rocksalt ZnO (Fm$\bar{3}$m, no. 225), uniaxially strained by -1% along [001] / rigid-ion Morse (force field) / volume: 9.0 Å³ per atom; vs measured: unstrained ZnO (P63mc): volume 11.90 Å³/atom (298 K, diffraction)
AgCuAl$_{2}$S$_{4}$ (I$\bar{4}$2m, no. 121) / DFT (PBEsol) / volume: 19.3 Å³ per atom